DFT results

Calculations on monoclinic AuSn2Bi3 (space group #9) with HSE06 hybrid DFT yield a volume of 37 Å³/atom.
Calculations on delafossite AgInO2 (space group R-3m) (-3% uniaxial strain along [11-20]) with r2SCAN meta-GGA yield a volume of 15 Å³/atom. In experiments on unstrained AgInO2 (R-3m), the volume is 14.63 Å³/atom (diffraction).
Calculations on rhombohedral InBiS2 (space group #166) with AM05 yield a volume of 26 Å³/atom.
Calculations on tetragonal PtNi2Si3 (space group #123) with BEEF-vdW yield a volume of 13 Å³/atom.
With revTPSS, we obtain for tetragonal W2IrRh (space group #123) a volume of 14 Å³/atom.
With DFT-LDA, we obtain for trigonal CsYHgBr6 (space group #149) (at 2 gigapascals) a volume of 33 Å³/atom.
Calculations on orthorhombic Ta2WSi6 (space group #21) with r2SCAN-L yield a volume of 14 Å³/atom.
With DFT (PBEsol), we obtain for Ta2W3Ti4 (space group P-3m1) a volume of 16 Å³/atom.
With DFT-LDA, we obtain for tetragonal Sc2AuIn (space group #123) (at 0.5 gigapascals) a volume of 19 Å³/atom.
With DFT (PBEsol), we obtain for half-Heusler TaRuSb (+2.4% [001] uniaxial strain) a volume of 19 Å³/atom.
Calculations on rhombohedral Na2CaGeCl6 (space group #146) with MACE-MPA-0 (machine-learned potential) yield a volume of 27 Å³/atom.
Calculations on monoclinic Pb5Se4Te (space group #12) (-0.75% [001] uniaxial strain) with HISS yield a volume of 30 Å³/atom.